{"compound": "Mo₂HfO₆", "space_group": "Pbcn, #60", "method": "r²SCAN", "magnetization M [μB/atom]": 0.00}
{"compound": "digallium selenide", "space_group": "P3̄m1, #164", "method": "r2SCAN+rVV10", "cell volume per atom [Å³ per atom]": 22.8}
{"compound": "FeP3N6", "space_group": "Pna21", "method": "r2SCAN+rVV10", "formation energy from the elements [eV atom⁻¹]": -0.43}
{"compound": "Y₂Ge", "space_group": "R3̄, #148", "method": "the learned potential PET-MAD, at its own relaxed structure and not DFT's", "MLIP-relaxed volume [Å³ per atom]": 26.19, "formation energy from a machine learning potential at its own optimized geometries [eV atom⁻¹]": -0.825, "formation energy with respect to competing phases, with relaxations and energies from the same ML interatomic potential [meV per atom]": 14}
{"compound": "CoBiYS₅", "space_group": "P2₁, #4", "method": "r2SCAN+rVV10", "cell volume per atom [Å³ per atom]": 20.0}
{"compound": "copper(II) tantalate", "space_group": "P2₁/c, #14", "method": "r²SCAN", "formation energy from the elements [eV atom⁻¹]": -2.55}
{"compound": "CuIr₂Fe", "space_group": "R3̄m, #166", "method": "r²SCAN", "magnetization M [μB/atom]": 0.00}
{"compound": "WFeBa₃N₅", "space_group": "C2/c, #15", "method": "r²SCAN", "formation energy from the elements [eV atom⁻¹]": -0.97}
{"compound": "FeRhAl2", "space_group": "I4/mmm", "system": "double counting: fixed, bands: r2scan, kelvin: 600", "method": "r2SCAN+DMFT at 600 K with a fixed double counting, paramagnetic", "paramagnetic DMFT band gap [eV]": 0.0, "largest long-lived local moment of the paramagnet along a single axis from dynamical mean-field theory [Bohr magnetons]": 0.56, "largest DMFT instantaneous on-site magnetic moment (z component) [Bohr magnetons]": 1.67}
{"compound": "ZnInMoO4", "space_group": "Imma", "method": "r2SCAN+U", "maximum on-site magnetic moment [Bohr magnetons]": 1.75, "saturation magnetisation μ_0M_s [T]": 0.00, "magnetic energy difference ΔE = E_other − EFM (lowest-energy other order) [meV per magnetic atom]": -88}
{"compound": "nickel monoxide", "space_group": "Fm3̄m, #225", "method": "HSE", "calculated min. direct gap [eV]": 4.99, "crystallographic density Dx [g/cc]": 6.82, "expt.": "density 6.809 g/cm³ (bunsenite, X-ray density); NiO (R-3m): band gap 4.0 eV (powder, O K-edge x-ray emission and absorption)"}
{"compound": "CuPd₂Ni₅", "space_group": "P4/mmm, #123", "system": "(103)-oriented surface", "method": "GGA-PBEsol", "E_surf [J/m²]": 2.04}
{"compound": "VSn₂MgO₆", "space_group": "R3̄, #148", "method": "r2SCAN+U", "magnetization M [μB/atom]": 0.00}
{"compound": "InRu₂Sb₅", "space_group": "Pc, #7", "method": "r2SCAN+rVV10", "magnetization M [μB/atom]": 0.00}
{"compound": "Ni₂CoMnSi₂", "space_group": "P3̄m1, #164", "method": "r²SCAN", "crystallographic density Dx [g/cc]": 7.09, "decomposition energy ΔEd (compound minus competing phases) [meV per atom]": 42, "cohesive energy per atom [eV atom⁻¹]": 4.91, "D(EF) [per eV per atom]": 0.33}
{"compound": "BaHfWO6", "space_group": "P-1", "method": "r²SCAN", "calculated min. direct gap [eV]": 3.94}